Simulation summary

| formula | symmetry | system | theory | remark | work function [eV] | experiment |
|---|---|---|---|---|---|---|
| germanium(0001) surface | P6_3/mmc | thickness t = 5.0 Å | revPBE | - | 4.06 | Ge (diamond, Fd-3m): work function = 5 eV |
| hcp aluminum(10-10) surface | P6_3/mmc | thickness t = 7.4 Å | DFT (r2SCAN) | - | 4.28 | Al (Fm-3m): work function = 4.25 eV |
| BiTaS4 | Cm | 2D sheet, 4-layer | DFT (PBE) | - | 6.10 | - |
| TaNbAsP(0 1 0) surface | Imm2 | thickness t = 5.1 Å | optB88-vdW | - | 4.71 | - |
| Au3In | Pmmn | (100) surface, 9.4 Å film | DFT (PBEsol) | - | 4.93 | - |
| CuAu2(0 0 1) surface | C2/c | thickness t = 11.4 Å | DFT (PBEsol) | - | 5.19 | - |
| carbon | Fmmm | 2D sheet, 2-layer | DFT (LDA) | - | 4.52 | C (P63/mmc): work function = 4.8 eV (film, 7 layers, Kelvin probe force microscopy in ultra-high vacuum) |
| VPtNi(0 1 0) surface | Imm2 | thickness t = 9.1 Å | DFT (PBEsol) | - | 4.66 | - |
| TaSTe | R3m | sheet, 3 layers | DFT (r2SCAN) | doubtful | 4.20 | - |
| B1 tantalum carbide(1 1 0) surface | - | thickness t = 6.3 Å | optB88-vdW | - | 4.49 | TaC (Fm-3m): work function = 3.93 eV (298 K) |
| TaNbBi2(0 1 0) surface | Imm2 | thickness t = 5.8 Å | WC | - | 4.13 | - |
| ScHfSi(10-10) surface | P6_3/mmc | thickness t = 4.0 Å | DFT (PBE) | - | 2.98 | - |
| SnSi4C3Ge2(11-20) surface | P3m1 | thickness t = 6.9 Å | PBE+D3(BJ) | - | 4.37 | - |
| Cd2SSe(11-20) surface | R-3m | thickness t = 5.9 Å | DFT (PBEsol) | - | 5.04 | - |
| In6Al(1 0 0) surface | C2/m | thickness t = 17.5 Å | DFT (r2SCAN) | - | 3.98 | - |
| Ta2VC3(0 0 1) surface | Immm | thickness t = 18.5 Å | DFT (PBEsol) | - | 4.15 | - |
| TiMoN(1 1 0) surface | I4_1md | thickness t = 7.4 Å | DFT (r2SCAN) | - | 3.44 | - |
| ZrVC2(11-20) surface | R-3m | thickness t = 9.3 Å | DFT (LDA) | - | 3.74 | - |
| Ni2TlS2(1 0 1) surface | I4/mmm | thickness t = 3.6 Å | DFT (r2SCAN) | - | 4.65 | - |
| LiPdAgIn | F-43m | (110) surface, 9.0 Å film | DFT (PBE) | - | 4.19 | - |
| hcp copper(0001) surface | - | thickness t = 4.1 Å | PBE+D3 | - | 4.42 | Cu (Fm-3m): work function = 4.5 eV (photoelectric) |
| NiZn | - | slab cut parallel to the (110) plane, thickness ≈ 12 Å | AM05 | - | 4.48 | - |
| FeSi-type cobalt monosilicide(0 0 1) surface | - | thickness t = 4.4 Å | DFT (PBEsol) | - | 4.72 | CoSi (P213): work function = 4.87 eV (polycrystal) |
| CuAl3 | Pm-3m | (111) surface, 6.8 Å film | DFT (PBEsol) | - | 4.19 | - |